Simulation summary

Formula & Space group & Case & Method & Remark & ω$_{max}$(Γ) [cm⁻¹] & experiment \\
\hline
MoIrSi & F$\bar{4}$3m & in the unit cell of MoCoSi & r2SCAN meta-GGA & without LO-TO splitting & 397 & - \\
HgZnSTe & P3m1 & - & PET-OMat-S (machine-learned potential) & without LO-TO splitting & 287 & - \\
SnSiGe$_2$ & I$\bar{4}$2d & -3% equibiaxial strain in (001) & PET-MAD-S 1.6 (machine-learned potential) & without LO-TO splitting & 406 & - \\
Ga$_3$AsSb$_2$ & Imm2 & - & PET-OMAD-S (machine-learned potential) & without LO-TO splitting & 246 & - \\
Rh2O3 & R-3c & - & SevenNet-0+D3(BJ) (machine-learned potential) & without LO-TO splitting & 517 & - \\
CoFe & Cmmm & -1% [001] uniaxial strain & DFT (PBEsol) & without LO-TO splitting & 320 & - \\
rock-salt yttrium antimonide & - & - & DFT-LDA & without LO-TO splitting & 174 & - \\
Cu3Au-type PtCu$_3$ & - & - & DFT-LDA & without LO-TO splitting & 257 & - \\
MgCuO2 & R-3m, #166 & - & DFT (PBEsol) & without LO-TO splitting & 491 & - \\
K$_2$PtC$_2$ & P$\bar{3}$m1 & +5.4% shear deformation between [11$\bar{2}$0] and [1$\bar{1}$00] & DFT (PBE) & without LO-TO splitting & 1782 & unstrained K2PtC2 (P-3m1): highest zone-centre phonon 1840 cm⁻¹ (powder, Raman) \\
AgNbO3 & Pm-3m & - & revPBE & without LO-TO splitting & 453 & - \\
molybdenum disulfide (MoS$_2$) & - & 2D form, -1.2% equibiaxial in-plane strain & REBO (force field) & without LO-TO splitting & 505 & - \\
Mg$_2$ZnSTe$_2$ & P3m1 & - & DFT (PBE) & without LO-TO splitting & 355 & - \\
MnCo$_7$ & P4/mmm & - & MEAM (force field) & without LO-TO splitting & 245 & - \\
Ge6SnSe7 & I4/mmm & - & PET-OMat-S (machine-learned potential) & without LO-TO splitting & 198 & - \\
hexagonal close-packed zirconium & - & +0.5% [0001] uniaxial strain & DFT (PBE) & without LO-TO splitting & 145 & - \\
Cd$_3$ZnSe$_2$Te$_2$ & P3m1 & - & Stillinger-Weber (force field) & without LO-TO splitting & 270 & - \\
2H-gallium antimonide & - & +3.38% shear deformation between [1$\bar{1}$00] and [11$\bar{2}$0] & DFT (PBEsol) & without LO-TO splitting & 221 & unstrained GaSb (zinc blende, F-43m): highest zone-centre phonon 225.6 cm⁻¹ (Raman scattering) \\
Ba$_2$S$_3$ & I4$_1$md & +1.5% [001] uniaxial strain & DFT (PBEsol) & without LO-TO splitting & 474 & - \\
TaRuCo$_2$ & P4/mmm & - & MACE-MPA-0 (machine-learned potential) & without LO-TO splitting & 189 & - \\
lithium zinc thiophosphate (LiZnPS$_4$) & I$\bar{4}$ & - & DFT (PBEsol) & without LO-TO splitting & 543 & - \\
Bi$_2$RuFeO$_6$ & P4/mmm & - & CHGNet 0.3.0 (machine-learned potential) & without LO-TO splitting & 665 & - \\
SnSiO$_4$ & Cmmm & +1.2% equibiaxial strain in (010) & RPBE & without LO-TO splitting & 763 & - \\
periclase (magnesium oxide) & - & - & r2SCAN meta-GGA & without LO-TO splitting & 399 & highest zone-centre phonon 396 cm⁻¹ (rocksalt, single crystal, 300 K, infrared spectroscopic ellipsometry) \\
Si2CGe & P3m1 & -2.4% uniaxial strain along [0001] & PET-OMat-S (machine-learned potential) & without LO-TO splitting & 727 & - \\
HfSeTe & P2/m & +1.2% [100] uniaxial strain & MACE-MPA-0+D3(BJ) (machine-learned potential) & without LO-TO splitting & 191 & - \\
Cd$_3$ZnSe$_4$ & R$\bar{3}$m & - & PET-OMat-S (machine-learned potential) & without LO-TO splitting & 159 & - \\
Cd$_2$AsI & P3m1 & - & SevenNet-0 (machine-learned potential) & without LO-TO splitting & 196 & - \\
lanthanum lutetium oxide (LaLuO$_3$) & P$\bar{3}$m1 & - & MACE-MPA-0 (machine-learned potential) & without LO-TO splitting & 538 & - \\
Fe$_7$Co & C2/m & - & EAM (force field) & without LO-TO splitting & 318 & - \\
InBN$_2$ & P3m1 & in the unit cell of GaBN$_2$ & r2SCAN meta-GGA & without LO-TO splitting & 1412 & - \\
Ni$_2$GaBi & Pmn2$_1$ & - & MACE-MPA-0 (machine-learned potential) & without LO-TO splitting & 217 & - \\